When the titanium selenide TiSe5 in Cmcm ((010) biaxial strain, ε = +1.2%) is calculated with rev-vdW-DF2, the strain energy is 2.632 meV per atom and the average in-plane stress (tensile positive) is 1.502 GPa.
When the Fe-Al compound Fe7Al in I4/mmm is calculated with PBEsol, the formation energy is -0.1 eV per atom.
When C10F8 in P21/c (at 0.5 GPa) is calculated with rVV10, the V/N is 12 A^3/atom. As measured, C10F8 (P21/c) at ambient pressure has a volume of 11.76 Å³/atom (100 K, diffraction).
We ran HSE06 on the indium lithium strontium phosphide In2Li2SrP2 in R-3m and found that its near-Fermi-level density of states (DOS, window half-width ≈ 0.2 eV) is 0.116 states/eV per atom.
When the Nb-Mo-Al compound Nb2MoAl in P42/mmc is calculated with MS1, the V/N is 17 A^3/atom.
When WSi7C8 in P3m1 is calculated with r2SCAN, the near-Fermi-level density of states (DOS, window half-width ≈ 0.4 eV) is 0.116 states/eV per atom.
When Zr4Mo4SiGe3 in Pm is calculated with PET-OMAD-S (machine-learned potential), the V/N is 17 A^3/atom.
When CB4Cl6O in R3m ([0001], [11-20] shear strain component = +4.5%) is calculated with r2SCAN (remark: doubtful), the hole conductivity effective mass (directional harmonic mean) is 4.292 m0.
We ran PET-OMat-S (machine-learned potential) on the zirconium iridium palladium phosphide Zr4IrPdP2 in Pm and found that its isotropic shear modulus μ (Hill approximation) is 58.04 GPa, its VRH Young's modulus is 153.7 GPa, its polycrystalline Poisson's ratio ν (Hill average) is 0.324, its polycrystalline longitudinal sound velocity is 5.197 km s⁻¹, its vt (polycrystal) is 2.652 km s⁻¹ and its Debye characteristic temperature from elastic data is 336.1 K.
We ran r2SCAN on the Ti-Mo-Fe compound Ti5MoFe6 in Immm (remark: doubtful) and found that its magnetic moment is 0.2 μ_B/atom.
We ran HSE06 on Na2Pt4SeS5 in Cm and found that its formation energy is -0.8 eV per atom.
We ran r2SCAN on the barium thallium niobium oxide Ba2TlNbO6 in R-3 (remark: doubtful) and found that its hole conductivity effective mass (directional harmonic mean) is 0.738 m0.
When Au2AlGaSSe3 in P1 is calculated with evGW0@r2SCAN, the computed band-gap energy is 2.4 eV.
When the Cr-Cu compound CrCu4 in I4/m is calculated with r2SCAN, the density is 8.326 g cm⁻³, the avg. NN distance rNN is 2.543 Å, the a is 5.784 Å, the c is 3.651 Å and the mean distance between the copper site and the 12 closest atoms is 2.583 Å.
We ran HSE06 on CoGeF4 in Pmn21 and found that its maximum site-projected spin moment is 2.776 μ_B.
We ran PBEsol on NiCN2 in P63/mmc (remark: not the ground state; doubtful) and found that its near-Fermi-level density of states (DOS, window half-width ≈ 0.2 eV) is 0.336 states/eV per atom.
When ZrGeO4 in Pmmm is calculated with PBEsol, the V/N is 11 A^3/atom. When ZrGeO4 (I41/a) is measured, the volume is 10.41 Å³/atom (diffraction).
When CdPd5AlGa in I4mm is calculated with MS0, the near-Fermi-level density of states (DOS, window half-width ≈ 0.2 eV) is 0.336 states/eV per atom.
When Rb2KNF6 in Fm-3m is calculated with HSE06, the density is 3.473 g cm⁻³, the avg. NN distance rNN is 2.126 Å, the a is 8.647 Å and the mean distance between the potassium site and the 6 closest atoms is 2.527 Å.
We ran PBEsol on the tin gallium chloride SnGaCl5 in Immm and found that its me* is 0.37 m0.
When the sodium cadmium arsenide Na4CdAs2 in R-3m is calculated with evGW0@r2SCAN, the computed band-gap energy is 1.4 eV.
When GdMgAsO in P4/nmm is calculated with PBEsol, the maximum site-projected spin moment is 6.771 μ_B.
We ran LDA on bcc chromium and found that its V/N is 11 A^3/atom. When Cr (Im-3m) is measured, the volume is 11.99 Å³/atom (diffraction).
When Li2RaGeSe4 in I-42m (-1.6% [100] uniaxial strain) is calculated with HSE06, the computed minimum direct band gap is 2.457 eV, the hole conductivity effective mass (directional harmonic mean) is 0.824 m0, the strain energy is 0.884 meV per atom and the uniaxial stress σ (positive in tension) is -0.656 GPa.